Computed values

ordered Cs₀.₅Rb₀.₅I in P4/mmm, No. 123
functional: r2SCAN meta-GGA
ΔE_f: -1.74 eV/atom

Na₃Al₂F₉ in R3̄m, No. 166
functional: r2SCAN meta-GGA
ΔE_f: -3.47 eV/atom

Ag₃ZrF₁₀ in P3̄m1, No. 164
functional: r2SCAN meta-GGA
ΔE_f: -2.14 eV/atom

LiAgMn₂O₅ in C2/m, No. 12
functional: GGA-PBEsol
ΔE_f: -1.51 eV/atom

Rh₃Ge in Pm3̄m, No. 221
functional: r2SCAN meta-GGA
ΔE_f: -0.20 eV/atom

Cs₂LuInF₆ in Fm3̄m, No. 225
functional: r2SCAN meta-GGA
ΔE_f: -3.29 eV/atom

CaEuAs₂ in P6₃/mmc, No. 194
functional: r2SCAN meta-GGA
ΔE_f: -1.29 eV/atom

GdPdAs in Pnma, No. 62
functional: r2SCAN meta-GGA
ΔE_f: -1.26 eV/atom

CaNi₄CuSi₃ in Cmcm, No. 63
functional: r2SCAN meta-GGA
ΔE_f: -0.53 eV/atom

Li₂CO₃ in Cmc2₁, No. 36
functional: r2SCAN0
ΔE_f: -2.03 eV/atom
experiment: Li2CO3 (C2/c): formation enthalpy = -1200 kJ/mol (thermochemical compilation)

NaSr₄O₄F in I4/m, No. 87
functional: HSEsol
ΔE_f: -2.81 eV/atom

AuCN in P6mm
functional: rev-vdW-DF2
ΔE_f: 0.38 eV/atom

V₂P in P4/nmm, No. 129
functional: GGA-PBE
ΔE_f: -0.76 eV/atom

ZrBeSi in I4₁md, No. 109
functional: r2SCAN meta-GGA
ΔE_f: -0.78 eV/atom

LiFeO₂ in Fd3̄m, No. 227
functional: r2SCAN+U
ΔE_f: -1.92 eV/atom
experiment: LiFeO2 (alloy, Fm-3m): formation enthalpy = -750.7 kJ/mol, or -1.945 eV/atom (solution calorimetry)

Cs₂Pd₃Se₅ in Cm, No. 8
functional: HSEsol
ΔE_f: -0.77 eV/atom